Simulation summary

At the DFT-PBEsol level, cubic perovskite SrIrO₃ (space group Pm3̄m, no. 221) shows a volume of 12.4 Å³ per atom.

According to DFT-PBE, NaCl-type indium(II) telluride (at 4.5 GPa) has a volume of 28.4 Å³ per atom. In the lab, InTe (Fm-3m) at ambient pressure shows a volume of 29.22 Å³/atom (diffraction).

At the MACE-MPA-0 (machine-learned potential) level, In2YAlN4 (space group I-4) shows a volume of 15.1 Å³ per atom.

According to DFT-PBEsol, zirconium(IV) selenide (space group Pca2₁, no. 29) has a volume of 22.5 Å³ per atom.

At the DFT-PBEsol level, L12 MnPt3 (space group Pm-3m) shows a volume of 14.6 Å³ per atom. In experiments on MnPt3 (Pm-3m), the volume is 14.80 Å³/atom (diffraction).

According to DFT-PBEsol, AlB₃N₂Sb₂ (space group Cm, no. 8) has a volume of 12.9 Å³ per atom.

At the DFT-PBE level, ZrO2 (space group Pca21) (+1.5% uniaxial strain along [001]) shows a volume of 11.7 Å³ per atom. Experiment gives unstrained ZrO2 (Pca21) a volume of 11.28 Å³/atom (diffraction).

At the MACE-MPA-0 (machine-learned potential) level, Pb₂ZnTe₃ (space group I4/mmm, no. 139) shows a volume of 32.5 Å³ per atom.

At the DFT (LDA) level, CoPdTe₄ (space group P2/m, no. 10) (-0.8% biaxial strain in the (001) plane) shows a volume of 22.0 Å³ per atom.

At the DFT (LDA) level, Tl3AsSe2S (space group Cm) (+0.8% uniaxial strain along [001]) shows a volume of 26.1 Å³ per atom.

At the rev-vdW-DF2 level, AuBiH₄ (space group Cmmm, no. 65) (at 1 GPa) shows a volume of 12.8 Å³ per atom.

According to MACE-MPA-0 (machine-learned potential), Mg₄GeSiO₈ (space group I4̄, no. 82) has a volume of 12.2 Å³ per atom.

According to MACE-MPA-0 (machine-learned potential), MgZn₃O₄ (space group Amm2, no. 38) has a volume of 12.9 Å³ per atom.

According to DFT-PBEsol, YPb₂ (space group P6/mmm, no. 191) has a volume of 28.7 Å³ per atom. Experimentally, YPb2 (Cmcm) has a volume of 27.77 Å³/atom (diffraction).

According to DFT-PBE, KLaTi₂O₆ (space group Amm2, no. 38) has a volume of 12.3 Å³ per atom.

According to DFT-r2SCAN, C15 yttrium dialuminide (at 0.5 GPa) has a volume of 20.0 Å³ per atom.

At the SevenNet-l3i5 (machine-learned potential) level, cubic perovskite lead metastannate (at 9 GPa) shows a volume of 13.3 Å³ per atom. When PbSnO3 (Fd-3m) at ambient pressure is measured, the volume is 15.39 Å³/atom (diffraction).

According to DFT-PBEsol, MgZn₂Te₃ (space group P3m1, no. 156) has a volume of 29.7 Å³ per atom.

At the PET-OMat-S (machine-learned potential) level, HfGe2TiO8 (space group C2/m) shows a volume of 10.7 Å³ per atom.

At the MACE-MPA-0 (machine-learned potential) level, nickel monoaluminide (space group P2₁3, no. 198) shows a volume of 12.3 Å³ per atom. In the lab, NiAl (Pm-3m) shows a volume of 11.96 Å³/atom (diffraction).

At the DFT (LDA) level, TiAs (space group Fm-3m) shows a volume of 16.4 Å³ per atom.

At the LAK level, KSrFe₄As₄ (space group C2/m, no. 12) shows a volume of 19.3 Å³ per atom.

According to rigid-ion Morse (force field), Ba2SrTi3O9 (space group P3m1) (+0.75% biaxial strain in the (001) plane) (remark: doubtful) has a volume of 12.7 Å³ per atom.

According to GFN1-xTB (tight binding), fluorite-type cobalt disilicide (+0.75% biaxial strain in the (001) plane) has a volume of 13.7 Å³ per atom. Experiment gives unstrained CoSi2 (Fm-3m) a volume of 12.87 Å³/atom (diffraction).